DFT results

HfReS2Se2 (P3m1) (+3% biaxial strain in the (0001) plane) was studied in rev-vdW-DF2, where its V/N equals 22 Å3/atom.
Within DFT-PBEsol, Mg3Cu2O4Cl2 (I4/mmm, tetragonal) (at 12 GPa) is found to have a V/N of 11 Å3/atom.
Within rev-vdW-DF2, tungsten dioxydichloride (WO2Cl2) (Pmc21, orthorhombic) (-2% uniaxial strain along [100]) is found to have a V/N of 23 Å3/atom.
Within DFT-PBEsol, calcite-type ferric borate (R-3c, rhombohedral) (remark: not the ground state) is found to have a V/N of 9 Å3/atom. Experiment gives FeBO3 (R-3c) a volume of 8.95 Å³/atom (diffraction).